- Hf3Se5S, As substituting for S in a sheet, 1 in 4: r2SCAN meta-GGA lattice constant a 6.468 angstrom, separation of the outermost nuclei along the surface normal 3.199 angstrom, average distance from the impurity site to the 3 nearest atoms 2.626 angstrom, per-atom area change ΔA/A$_{0}$ -0.526 %
- tetragonal YSc$_{2}$InN$_{4}$ (P4mm, tetragonal), Zr$_{\mathrm{Sc}}$ center (site 1 of 2), 1 out of 8: RPBE (remark: doubtful) total magnetic moment per cell 0.331 μ_B, max. atomic spin moment m$_{s}$ 0.046 μ_B
- trigonal BeMgO$_{2}$ (11$\bar{2}$0) (P3m1, trigonal), film 9.1 angstroms in thickness: HSE06@PBE calculated band gap 5.09 eV
- trigonal SnO$_{2}$ (0001) (P3$_{1}$21, trigonal), film 10.4 angstroms in thickness: MACE-MPA-0 (machine-learned potential) specific surface energy 0.35 J/m²
- wurtzite AlP (10$\bar{1}$0), film 16.7 angstroms in thickness: DFT (PBEsol) specific surface energy 0.87 J/m²
- tetragonal NiO (P4$_{2}$/mmc, tetragonal): RPBE V/N 10.4 Å3/atom; vs experiment: NiO (Fm-3m): volume 9.11 Å³/atom (diffraction)
- trigonal TiGeCSi (P3m1, trigonal): DFT (PBEsol) electronic DOS in a window of about ±0.4 eV centered on the Fermi energy 0.162 states/eV per atom
- cubic KTaO$_{3}$, Pb$_{\mathrm{K}}$ center, 25% Pb-doped: r2SCAN meta-GGA (remark: doubtful: the moment doesn't fit the electron count, so bands are partly filled on this k-mesh) total magnetic moment per cell 0.625 μ_B, max. atomic spin moment m$_{s}$ 0.136 μ_B
- cubic Cd$_{4}$Te$_{3}$Se (P$\bar{4}$3m, cubic): SevenNet-l3i5 (machine-learned potential) compression modulus 36 GPa
- tetragonal Ba$_{2}$HfZrO$_{6}$ (P4/mmm, tetragonal): MACE-MPA-0 (machine-learned potential) V/N 15.1 Å3/atom
- orthorhombic MgZn$_{2}$O$_{3}$ (Ama2, orthorhombic): MACE-MPA-0+D3(BJ) (machine-learned potential) ΔE$_{mix}$ vs. Pm$\bar{3}$n MgO and Pm$\bar{3}$n ZnO -3.623 meV per atom
- alpha-Pb$_{3}$V$_{2}$O$_{8}$ (C2, monoclinic), In$_{\mathrm{Pb}}$ center (8-fold site), 1 out of 6: DFT (PBEsol) substitution energy 1.19 eV
- rhombohedral ScNbC$_{2}$ (R$\bar{3}$m, rhombohedral), V$_{\mathrm{Sc}}^{×}$ center, in-plane biaxial strain of +1%, (0001) orientation (pseudocubic {111}), 28-atom simulation cell: DFT (PBE) electronic DOS in a window of about ±0.4 eV centered on the Fermi energy 0.323 states/eV per atom
- orthorhombic TiPdSi$_{2}$ (010) (Pmn2$_{1}$, orthorhombic), film 5.7 angstroms in thickness: DFT (PBEsol) (remark: doubtful) electronic DOS in a window of about ±0.2 eV centered on the Fermi energy 0.544 states/eV per atom
- α-PtO$_{2}$ (P$\bar{3}$m1, trigonal), freestanding sheet, 3-layer-thick film: r²SCAN+D3(BJ) VBM depth below vacuum 7.26 eV
- rhombohedral Ga$_{2}$NP (R3m, rhombohedral): DFT (PBEsol) lattice constant a 3.510 angstrom, lattice parameter c 17.48 angstrom, ρ$_{calc}$ 4.926 g/cm3, mean NN distance 2.064 angstrom, min. internuclear distance 1.952 angstrom
- RuTi, (110) film, about 9 Å thick: r2SCAN meta-GGA electron work function 4.64 eV
- tetragonal TiWRh$_{2}$ (P4/mmm, tetragonal), Mo$_{\mathrm{W}}$ center, 25% Mo-doped: DFT (PBEsol) electronic DOS in a window of about ±0.4 eV centered on the Fermi energy 0.864 states/eV per atom
- monoclinic YSc$_{2}$Al$_{3}$N$_{6}$ (C2, monoclinic), H$_{\mathrm{i}}^{×}$ center, 36 atoms per supercell, pure elements as reference: SevenNet-l3i5 (machine-learned potential) defect formation enthalpy ΔH$_{f}$ 1.07 eV
- hexagonal W$_{2}$CSi (11$\bar{2}$0) (P$\bar{6}$m2, hexagonal), film 8.9 angstroms in thickness: DFT (PBE) (remark: doubtful: it includes the strain energy of another functional's geometry) specific surface energy 2.58 J/m²
- monoclinic Fe$_{2}$GeSi (P2$_{1}$, monoclinic): MACE-MPA-0 (machine-learned potential) polycrystalline shear modulus in the Voigt-Reuss-Hill approximation 103.5 GPa, Hill Young's modulus E$_{H}$ 254.0 GPa
- scheelite-type AgO$_{4}$I (001), film 8.8 angstroms in thickness: DFT-LDA (remark: doubtful) electronic DOS in a window of about ±0.2 eV centered on the Fermi energy 0.252 states/eV per atom
- monoclinic GeSiO$_{4}$ (001) (C2, monoclinic), film 6.3 angstroms in thickness: HSE06@PBE VBM depth below vacuum 9.42 eV
- tetragonal Hf$_{2}$CN (P4/mmm, tetragonal), Cl$_{\mathrm{N}}$ center, 1 out of 8: revTPSS electronic DOS in a window of about ±0.4 eV centered on the Fermi energy 0.231 states/eV per atom